First-principles data

Pb2O3 [P21/c], +2% uniaxial strain along [100] / DD-RSH-CAM / theoretical E$_{g}$^dir: 2.597 eV
Mg$_{4}$HgO$_{5}$ [I4/m] / PBEsol / theoretical E$_{g}$^dir: 2.026 eV
Be$_{2}$SSe [I$\bar{4}$2d], under uniaxial strain of -0.8% in the [100] direction / RS-DDH / theoretical E$_{g}$^dir: 3.961 eV
BaAu$_{2}$SiO$_{3}$Se [P1] / HSEsol / theoretical E$_{g}$^dir: 2.301 eV
RuIn3 [P42/mnm], +2% biaxial strain in the (110) plane / HSE03 / theoretical E$_{g}$^dir: 0.761 eV
Zn3SSeTe [Cm, #8], +2.25% [001]/[010] shear strain / HSE06 / theoretical E$_{g}$^dir: 2.119 eV
zircon-type ScVO4 [I41/amd] / r2SCAN / theoretical E$_{g}$^dir: 2.992 eV [expt.: optical gap = 3.49 eV (77 K, lowest band of the luminescence excitation spectrum)]
KIrS$_{2}$ [R3m], under uniaxial strain of +3% in the [0001] direction / LDA / theoretical E$_{g}$^dir: 1.119 eV
chalcopyrite MgSnP$_{2}$, under uniaxial strain of +2.4% in the [110] direction / DD-RSH-CAM / theoretical E$_{g}$^dir: 2.026 eV
Rb$_{2}$NbSeCl$_{5}$ [I4mm], under 4 GPa / r²SCAN+D3(BJ) / theoretical E$_{g}$^dir: 1.549 eV
GaAl2N3 [Immm], +1.5% biaxial strain in the (010) plane, other dimensions held / HSEsol / theoretical E$_{g}$^dir: 3.842 eV [expt.: GaAl2N3 (alloy, P63mc): band gap = 4.87 eV (film, optical transmittance and reflectance)]
Sc2Se2Te [Immm], at 4 GPa / CAM-B3LYP / theoretical E$_{g}$^dir: 4.527 eV
HgZn$_{4}$Te$_{5}$ [R3m] / HLE17 / theoretical E$_{g}$^dir: 0.946 eV
In$_{2}$Ga$_{4}$PSb$_{5}$ [P3m1], fixed In$_{2}$Ga$_{4}$PAs$_{5}$ cell / HISS / theoretical E$_{g}$^dir: 0.623 eV
Rb$_{4}$HCl$_{3}$ [Cmmm], under 8 GPa / HSE06 / theoretical E$_{g}$^dir: 5.369 eV
Mg$_{2}$In$_{2}$S$_{2}$Se$_{3}$ [P$\bar{3}$m1] / HSE06+D3 / theoretical E$_{g}$^dir: 1.640 eV
α-germanium telluride [R3m], [0001], [1$\bar{1}$00] shear strain component = +2.25% / LDA / theoretical E$_{g}$^dir: 0.694 eV
Cd2OSe [P3m1], at 1 GPa / mTASK (remark: doubtful: the gap is so narrow that the bands may be crossed or inverted) / theoretical E$_{g}$^dir: 0.024 eV
MgSc$_{2}$HfO$_{6}$ [R$\bar{3}$] / DD-RSH-CAM / theoretical E$_{g}$^dir: 8.146 eV
LuInSe$_{2}$ [Amm2] / MVS / theoretical E$_{g}$^dir: 0.360 eV
Sr$_{2}$Sc$_{3}$InO$_{8}$ [Cm], +2.25% biaxial strain parallel to (100), zero out-of-plane strain / HSE06 / theoretical E$_{g}$^dir: 4.811 eV / strain energy per atom: 13.58 meV per atom / ⟨σ$_{∥}$⟩ (tension positive): 7.210 GPa
NaAgHgGeSSe$_{3}$ [P1], +2% biaxial strain parallel to (010), zero out-of-plane strain / HSE06 / theoretical E$_{g}$^dir: 1.185 eV / strain energy per atom: 5.402 meV per atom / ⟨σ$_{∥}$⟩ (tension positive): 1.558 GPa
Ga$_{3}$AlP$_{2}$As$_{2}$ [R3m], (11$\bar{2}$0) in-plane biaxial strain of +3% / DD-r²SCANH / theoretical E$_{g}$^dir: 1.571 eV
RaSrMgMoO$_{6}$ [F$\bar{4}$3m] / WC / theoretical E$_{g}$^dir: 2.194 eV
CdInSbTe [R3m] / MN15-L / theoretical E$_{g}$^dir: 0.389 eV
Be$_{4}$CdTe$_{5}$ [I$\bar{4}$m2], under uniaxial strain of +1.6% in the [001] direction / LDA / theoretical E$_{g}$^dir: 1.644 eV
MgCdO$_{2}$ [R$\bar{3}$m], +2% biaxial strain parallel to (0001), zero out-of-plane strain / MS2 / theoretical E$_{g}$^dir: 1.890 eV
CsHF [C2/m] / LDA (remark: doubtful: it relaxed to a cell whose proportions differ from the given one's by over 8%) / theoretical E$_{g}$^dir: 5.953 eV
hexagonal chromium disilicide / HSE06 / theoretical E$_{g}$^dir: 1.464 eV [expt.: smallest direct gap = 0.67 eV (optical absorption)]
YSc2GaN4 [Cmmm], -2.4% biaxial strain in the (001) plane, other dimensions held / r²SCANh / theoretical E$_{g}$^dir: 1.379 eV
Hg$_{2}$ZnSeTe$_{2}$ [Imm2], under uniaxial strain of -3.6% in the [100] direction / HSE06 / theoretical E$_{g}$^dir: 0.188 eV / strain energy per atom: 6.722 meV per atom / uniaxial normal stress (compression negative): -1.932 GPa
Al$_{2}$In$_{2}$PAsSb$_{2}$ [Fmm2] / HISS / theoretical E$_{g}$^dir: 1.206 eV